First-principles data

At the optB88-vdW level, WC-type HfN shows a DOS at the Fermi level of 0.900 states/eV per atom and a mean Fermi velocity ⟨vF⟩ of 3.129 10⁵ m/s.

According to PBEsol, NiZnSn2 (space group P-3m1) has a DOS at the Fermi level of 0.384 states/eV per atom, a mean Fermi velocity ⟨vF⟩ of 8.957 10⁵ m/s, a Hill shear modulus of 39.91 GPa, a Young's modulus (Voigt–Reuss–Hill average) of 103.9 GPa, a C11 of 137.6 GPa and a C12 of 71.31 GPa.

According to revPBE, cubic Si4Ge3C (space group P-43m, No. 215) (+3% biaxial strain parallel to (001)) has a DOS at the Fermi level of 0.076 states/eV per atom, an energy relative to the unstrained structure of 16.25 meV/atom and a mean in-plane stress σ∥ (positive = tensile) of 4.408 GPa.

According to PBEsol, orthorhombic AlAg (space group Pmmn, No. 59) (-1.2% biaxial strain parallel to (010)) has a DOS at the Fermi level of 0.234 states/eV per atom.

At the r2SCAN level, NiSi2 (space group Fm-3m) shows a DOS at the Fermi level of 0.268 states/eV per atom.

At the PBE level, trigonal Al2V4CO (space group P-3m1, No. 164) shows a DOS at the Fermi level of 0.603 states/eV per atom.

At the PBE level, trigonal NbSiCSn (space group P3m1, No. 156) shows a DOS at the Fermi level of 0.993 states/eV per atom.

According to r2SCAN, PbGe (space group P63/mmc) (at 4.5 GPa) has a DOS at the Fermi level of 0.517 states/eV per atom.

At the PBE level, BaSrTa2O6 (space group P4/mmm) (+0.8% uniaxial strain along [100]) (remark: doubtful: the k-mesh, or the interpolation on it, may be too coarse) shows a DOS at the Fermi level of 0.245 states/eV per atom.

At the PBE+D3(BJ) level, hexagonal TaMoS2Se2 (space group P-6m2, No. 187) (in the unit cell of MoReS2Se2) shows a DOS at the Fermi level of 0.464 states/eV per atom.

According to PBEsol, orthorhombic Nb2SC (space group Imm2, No. 44) has a DOS at the Fermi level of 0.209 states/eV per atom and a mean Fermi velocity ⟨vF⟩ of 3.272 10⁵ m/s.

At the PBE level, cubic RuSrO3 (under an applied pressure of 5 GPa) shows a DOS at the Fermi level of 0.486 states/eV per atom, a spin polarization near the Fermi level of 3.03 % and a maximum atom-resolved spin moment of 1.098 Bohr magnetons. In experiments on RuSrO3 (Pnma) at ambient pressure, the ordered moment is 1.4 μB (for Ru, neutron powder diffraction).

According to LDA (VWN), tetragonal VN (space group P4/nmm, No. 129) (under an applied pressure of 2 GPa) has a DOS at the Fermi level of 0.775 states/eV per atom and a mean Fermi velocity ⟨vF⟩ of 4.528 10⁵ m/s.

At the rSCAN level, corundum V2O3 (space group R-3c, No. 167) (under an applied pressure of 15 GPa) shows a DOS at the Fermi level of 0.195 states/eV per atom, a spin polarization near the Fermi level of 18.85 % and a maximum atom-resolved spin moment of 1.108 Bohr magnetons. In the lab, V2O3 (R-3c) at ambient pressure shows an ordered moment of 1.2 μB (for V).

According to r2SCAN, orthorhombic Zn2AlPtEu (space group Imm2, No. 44) has a DOS at the Fermi level of 0.631 states/eV per atom, a spin polarization near the Fermi level of 24.79 % and a maximum atom-resolved spin moment of 6.731 Bohr magnetons.

At the RPBE level, hexagonal ordered Sn0.5Ge0.5 (space group P6_3/mmc, No. 194) (remark: doubtful) shows a DOS at the Fermi level of 0.461 states/eV per atom and a mean Fermi velocity ⟨vF⟩ of 10.44 10⁵ m/s.